First-principles data

Task: estimate the DFT (r2SCAN) result for HfCuF6 (space group #166) (at the lattice parameters of HfAgF6).
Answer: total magnetic moment per atom 0.12 μB per atom

Task: estimate the MS-PBEl result for ZnMnO2F2 (space group #65).
Answer: total magnetic moment per atom 0.50 μB per atom

Q: What does vdW-DF2 give for CoNi2 (space group C2/m) (-1% uniaxial strain along [010])?
A: The total magnetic moment per atom is 0.92 μB per atom.

Measurements on unstrained Fe0.5Ni0.5 (alloy, Fm-3m) find a saturation moment per atom of 1.65 μB (magnetisation).
Q: What does r2SCAN+SOC give for L10 NiFe (space group P4/mmm) (+4.5% shear strain between [001] and [110])?
A: The total magnetic moment per atom is 1.72 μB per atom.

Task: estimate the DFT (PBEsol) result for HfV2CrN4 (space group #65) (at the lattice parameters of TiV2CrN4) (remark: doubtful).
Answer: total magnetic moment per atom 0.00 μB per atom

Q: What does PBEsol+SOC give for Fe2Co3Ge (space group #12)?
A: The total magnetic moment per atom is 1.51 μB per atom.

Task: estimate the optB88-vdW result for uranium dialuminide (space group #227) (+3% [001] uniaxial strain).
Answer: total magnetic moment per atom 0.81 μB per atom

Q: What does DFT-LDA give for MnAsS4 (space group #12) (120° spin spiral)?
A: The total magnetic moment per atom is 0.00 μB per atom.

Task: estimate the WC result for Ba2PdNiSb2 (space group P-6m2).
Answer: total magnetic moment per atom 0.00 μB per atom

Q: What does hybrid DFT (HSE06) give for Mn4HgO5 (space group #87) (FM state)?
A: The total magnetic moment per atom is 1.98 μB per atom.

Task: estimate the HSE12 result for dimanganese trisulfide (space group #167) (pressure: 6 GPa).
Answer: total magnetic moment per atom 0.00 μB per atom

Q: What does BLYP give for Co2Cu7 (space group #162)?
A: The total magnetic moment per atom is 0.31 μB per atom.

Task: estimate the BEEF-vdW result for LaCr2Si2 (space group I4/mmm) (-1.6% uniaxial strain along [110]).
Answer: total magnetic moment per atom 0.00 μB per atom

Q: What does r2SCAN+rVV10 give for Mn4FeRu3Ni4Ga4 (space group #215) (+1.5% [111] uniaxial strain)?
A: The total magnetic moment per atom is 1.03 μB per atom.

Q: What does LDA (VWN) give for Nb2Fe3Ni (space group R-3m) (spins parallel)?
A: The total magnetic moment per atom is 0.42 μB per atom.

Task: estimate the WC result for Fe2NiZnC (space group #123) (at the lattice parameters of Fe2NiZnN).
Answer: total magnetic moment per atom 0.61 μB per atom